Computed values

| crystal | symmetry | case | method | remark | result | measured |
|---|---|---|---|---|---|---|
| InGa₄AlAs₃N₃ | P1 | - | PET-MAD-S 1.6 (machine-learned potential) | - | bulk modulus K 105 GPa | - |
| W₄Mo₃CrC₈ | Amm2 | neutral Mo monovacancy (site 3 of 3), 32-atom supercell, referenced to the pure elements | DFT-PBEsol | - | E_form 6.24 eV | - |
| TaPd | P4/nmm | (100) surface plane, film 6.6 angstroms in thickness | DFT-PBEsol | - | γ_surf 2.80 J/m² | - |
| LaTlSe₂ | R3̄m | neutral Se on the Tl site, 28-atom supercell, referenced to the pure elements | DFT-r2SCAN | - | E_form 3.30 eV | - |
| Sc2SnN | - | (11-20) film, about 10 Å thick (on the ordered crystal's own axes) | HSEsol | - | theoretical energy gap 0.00 eV | - |
| SrPbHf₂O₆ | Amm2 | In atom occupying a Pb lattice site, 1 of 4 replaced | DFT-r2SCAN | - | theoretical widest band gap in the vicinity of the Fermi level 1.777 eV; theoretical occupied-unoccupied gap 1.011 eV | - |
| Ti2CoNiSi2 | Pmc21 | - | HSE03 | doubtful: the average over energy may be far from the value at the Fermi level itself, and can even change the other way | DOS near EF (about ±0.4 eV) 0.536 states/eV per atom | - |
| Y₆BS₅ | C2/m | - | r2SCAN+SOC | doubtful: it includes the strain energy of another functional's geometry | ΔHf -2.08 eV per atom | - |
| ThNI | P4/nmm | freestanding sheet, 3-layer | HSE06+D3(BJ) | - | electron affinity (EA) 2.77 eV | - |
| RhSnTe | P2₁/c | (100) surface plane, film 11.8 angstroms in thickness | DFT-HSE06 | doubtful: it includes the strain energy of another functional's geometry | γ_surf 0.72 J/m² | - |
| MgLa2Zn4In3 | C222 | Cd substituting for In (4-fold site), 1 in 9 | r2SCAN+SOC | - | substitution energy 0.56 eV | - |
| double perovskite LiLa₂SbO₆ | - | (010) surface plane, film 11.5 angstroms in thickness | DFT-PBEsol | - | theoretical direct gap Eg,dir 2.426 eV | - |
| 2H-NbTe₂ | - | freestanding sheet, 2-layer | DFT (LDA) | - | WF 5.40 eV | - |
| CaBi2O4 | R-3m | - | mBEEF | - | electron effective mass m* 1.65 mₑ | - |
| La₂Sb | P4/nmm | (101) surface plane, film 12.3 angstroms in thickness | DFT-HSE06 | doubtful: it includes the strain energy of another functional's geometry | γ_surf 0.96 J/m² | - |
| CdZn₄SSe₄ | I4̄m2 | (100) surface plane, film 6.0 angstroms in thickness | DFT (LDA) | doubtful: it includes the strain energy of another functional's geometry | γ_surf 0.54 J/m² | - |
| BaNiO3 | P63mc | - | DD-RSH-CAM | - | theoretical widest band gap in the vicinity of the Fermi level 4.331 eV; theoretical occupied-unoccupied gap 4.331 eV | - |
| kotoite-type Mn₃B₂O₆ | - | Se atom occupying an O lattice site (site 1 of 2), 1 of 24 replaced | DFT-PBEsol | not the ground state | net spin magnetization integrated over the cell 60 μB; highest spin moment of any atom 4.324 μB | - |
| D019 Ti3In | P63/mmc | Nb substituting for In, 1 in 6 | DFT-PBEsol | - | DOS near EF (about ±0.4 eV) 1.246 states/eV per atom | - |
| Ag₃PSe₄ | Pmn2₁ | (100) surface plane, film 11.8 angstroms in thickness | DFT-HSE06 | - | theoretical direct gap Eg,dir 2.116 eV | - |
| NaTaO3 | Cmcm | neutral Ta-on-Na antisite (4-fold site), 40-atom cell | LC-ωPBE | doubtful: the moment doesn't fit the electron count, so bands are partly filled on this k-mesh | theoretical widest band gap in the vicinity of the Fermi level 3.130 eV; theoretical occupied-unoccupied gap 0.000 eV; net spin magnetization integrated over the cell 1.5 μB; highest spin moment of any atom 1.448 μB | undoped NaTaO3 (Pnma): optical gap 4.0 eV (at room temperature, from the onset of optical absorption) |
| SrNb₅O₈ | P4/m | neutral O monovacancy (site 1 of 2), supercell of 28 atoms | DFT-r2SCAN | - | mean outward relaxation of the nearest neighbours around the defect 0.026 Å; largest displacement of a host atom 0.139 Å | - |
| Hf₄ZrCN₄ | I4mm | O atom occupying a N lattice site (site 1 of 4), 1 of 20 replaced | DFT-HSE06 | doubtful: it includes the strain energy of another functional's geometry | substitution energy -1.13 eV | - |
| CaMnCl₄ | P2/m | - | DFT (LDA) | doubtful | orientationally averaged effective hole mass (harmonic average) 1.892 mₑ | - |